{"formula": "Mg2RuZn", "sg": "Fm-3m", "xc": "r²SCAN", "formation energy per atom [eV atom⁻¹]": -0.01}
{"formula": "BaLaBiSeS3", "sg": "Pnma", "xc": "r²SCAN", "static dielectric constant ε0": 29.6}
{"formula": "NaAsP2Se6", "sg": "R3", "xc": "HSE", "computed energy band gap [eV]": 2.07}
{"formula": "NaVWO6", "sg": "P1", "xc": "DFT-LDA", "formation energy per atom [eV atom⁻¹]": -2.47}
{"formula": "(100) AgSn3P4 surface", "sg": "Pm-3m", "xc": "GGA-PBEsol", "E_surf [J m-2]": 0.51}
{"formula": "SrMg2Hg", "sg": "Cmcm", "xc": "r²SCAN, from the optical spectrum", "plasma frequency of the conduction electrons [eV]": 4.17}
{"formula": "Zn(ClO2)2", "sg": "C2", "xc": "r²SCAN", "volume [Å³ per atom]": 14.3}
{"formula": "LuZn2Al", "sg": "Fm-3m", "xc": "GGA-PBE", "volume [Å³ per atom]": 17.8}
{"formula": "NaCuGe4Te5", "sg": "I-4", "xc": "HSE", "computed energy band gap [eV]": 1.19}
{"formula": "Na2PdH2", "sg": "I4/mmm", "xc": "r²SCAN", "formation energy per atom [eV atom⁻¹]": -0.33}
{"formula": "LuPaO4", "sg": "I41/amd", "xc": "GGA-PBEsol", "volume [Å³ per atom]": 12.3}
{"formula": "YbCoC2", "sg": "Amm2", "xc": "r²SCAN", "total magnetic moment per atom [μB per atom]": 0.23}
{"formula": "Rb3BP2", "sg": "C2/c", "lab value": "volume = 32.33 Å³/atom (diffraction)", "xc": "r²SCAN+rVV10", "volume [Å³ per atom]": 31.8}
{"formula": "NaPdSb", "sg": "Cmcm", "xc": "GGA-PBEsol", "phonon contribution to the resistivity at T = 300 K along the best-conducting axis [μΩ cm]": 78.27, "electrical resistivity anisotropy ratio (max/min)": 5.57, "Ziman resistivity ρe-ph at T = 77 K [μΩ cm]": 34.48, "phonon-limited temperature coefficient of resistivity α (300 K) [% per K]": 0.34, "Drude scattering time τ at 300 K [fs]": 13.9, "plasma frequency (PBEsol) [eV]": 1.53}
{"formula": "RbGaO2", "sg": "P-62c", "xc": "r²SCAN", "computed direct band gap [eV]": 3.06}
{"formula": "HgICl", "sg": "Pmm2", "xc": "r²SCAN+D4", "theoretical density [g/cc]": 5.77}